- BaBi2O4 [Cmme, No. 67]: r2SCAN meta-GGA ρ_calc 7.79 g cm⁻³, atomization energy per atom 4.35 eV atom⁻¹
- BiWN3 [R3c, No. 161]: r2SCAN meta-GGA atomic volume 13.2 A^3/atom
- Mg2SiO4 [I-42d, No. 122]: HSE06 hybrid DFT computed bandgap 6.20 eV; vs experiment: Mg2SiO4 (forsterite, Pnma): optical gap = 7.5 eV (single crystal, onset of absorption, possibly excitonic, band gap may be higher, optical transmission)
- Ni2MnIn [Fm-3m, No. 225]: r2SCAN meta-GGA E_form -0.21 eV atom⁻¹; vs experiment: formation enthalpy = -98 kJ/mol (give or take 0.021, by direct reaction calorimetry)
- Zr7NbGa4 [P-3m1, No. 164]: r2SCAN meta-GGA Allen-Dynes logarithmic average frequency ω_ln calculated with the r2SCAN functional 14.6 meV, defect-free London length λ_L with the r2SCAN functional 70 nm, coherence length ξ of the defect-free superconductor calculated with the r2SCAN functional 348 nm, relative width of the superconducting gap distribution on the Fermi surface (r2SCAN functional) 54 %, λ⟨ω²⟩ (r2SCAN) 133 meV²
- Si2PF11 [P3m1]: the Bethe-Salpeter equation for an X-ray absorption spectrum (on r²SCAN's bands) σ_abs at the first P K-edge XAS peak (BSE) 1.302 Mb
- CaMgCd4 [F-43m, No. 216]: r²SCAN, from the optical spectrum plasma frequency of the Drude term 5.80 eV
- Na2Mg(CO3)2 [R-3]: r2SCAN meta-GGA atomic volume 10.4 A^3/atom; vs experiment: volume = 10.54 Å³/atom (diffraction)
- NaCuMgTe2 [P3m1, No. 156]: r²SCAN+rVV10 ρ_calc 4.54 g cm⁻³, decomposition energy ΔE_d (compound minus competing phases) 28 meV atom⁻¹, atomization energy per atom 3.16 eV atom⁻¹
- rock-salt CaTe [Fm-3m, No. 225]: HSE06 hybrid DFT computed bandgap 2.33 eV; vs experiment: optical gap = 4.1 eV
- Zr3I4Br2 [Cm, No. 8]: r2SCAN meta-GGA largest principal effective mass of holes 21 m_e, hole density-of-states effective mass 1.96 m_e, vertical energy spacing from the valence band edge to the next band below 0.03 eV, minimum splitting between the top two valence bands near the VBM 0.00 eV
- Sc4GeAs3 [Pm-3m]: r2SCAN meta-GGA electrical resistivity at 300 K 19.6 μΩ·cm
- Ta2BSe2 [P-3m1]: r2SCAN meta-GGA rms Fermi velocity 5.70 10⁵ m/s, r2SCAN Drude plasma frequency averaged in the layer plane 4.68 eV
- ScZn2Ge [P4/mmm]: linear response in r²SCAN λ_ep 0.30
- Sc2(CN2)3 [C2/m], gap: HSE06: the Bethe-Salpeter equation (on r²SCAN's bands, from HSE06's gap) energy of the lowest optically active exciton (with E_g from HSE06) 3.52 eV
- ScOCl [P-6m2, No. 187]: the Bethe-Salpeter equation (on r²SCAN's bands) BSE binding energy of the lowest singlet exciton 0.569 eV, energy of the first bright exciton relative to the lowest singlet exciton 406 meV, offset above S_1 of the lowest singlet exciton that is not optically dark 406 meV, singlet–triplet exchange splitting of the lowest exciton 14.6 meV
- KNaAgPS4 [I-4, No. 82], gap: HSE06, wavelength: 1064, thickness: 500: an independent-particle absorption spectrum (r²SCAN, shifted to HSE06's gap) computed absorption onset relative to the band gap 0.47 eV, spread of the absorption onset energy E_onset between polarisations 0.24 eV, optical absorption coefficient α at 1064 nm 0.00 per μm, theoretical maximum solar cell efficiency for a film 500 nm thick 1.0 %, index of refraction n for 1064 nm light 2.12, birefringence Δn at 1064 nm 0.083
- Ge4H4Se [Pm, No. 6]: optB86b-vdW E_form 0.10 eV atom⁻¹
- NaSi2N3 [Cmc2_1, No. 36]: r2SCAN meta-GGA low-frequency dielectric constant 8.0
- RbH2PO3 [P1, No. 1]: DD-r²SCANH with spin-orbit coupling E_g^dir − E_g (DD-r2SCANH) 0.05 eV
- ZrSn6F16 [C2/c, No. 15]: r²SCAN+rVV10 (remark: without LO-TO splitting) maximum zone-center phonon frequency (no LO-TO splitting) 585 cm⁻¹
- AcCl3 [P6_3/m, No. 176]: r²SCAN+rVV10 highest Γ-point phonon frequency without LO–TO splitting 247 cm⁻¹, wavenumber of the most intense Raman band in the 120–400 cm⁻¹ region 199 cm⁻¹, Raman efficiency of the most intense line between 120 and 400 cm⁻¹ 52.0 10⁻⁹ per cm and steradian, combined scattering efficiency of all Raman peaks from 120 to 400 cm⁻¹ (longitudinal optical phonons omitted) 160.2 10⁻⁹ per cm and steradian, integrated intensity of the strongest Raman peak between 120 and 400 cm⁻¹ relative to the whole spectrum 30 %
- RbGeI3 [Cc, No. 9]: r²SCAN+rVV10 (remark: without LO-TO splitting) maximum zone-center phonon frequency (no LO-TO splitting) 168 cm⁻¹
- LiCrTiS4 [P2/m, No. 10]: r²SCAN+rVV10 atomic volume 17.6 A^3/atom